triclinic LiTiO(PO4): calculated and measured properties

Volume
- measured: 10.91 Å³/atom (diffraction)
- calculated, r²SCAN: 10.82 Å³/atom